Calculated properties

Experimentally, Bi3O4Br (Pnna) has a volume of 19.23 Å³/atom (diffraction). With PBEsol+D3, we obtain for tetragonal Bi3O4Br [P4/mmm] a volume per atom of 17.6 Å³/atom.